First-principles data

1. C1 S14 (R-3m): rVV10 volume 25.4 A^3/atom [experiment: volume 25.30 Å³/atom (diffraction)]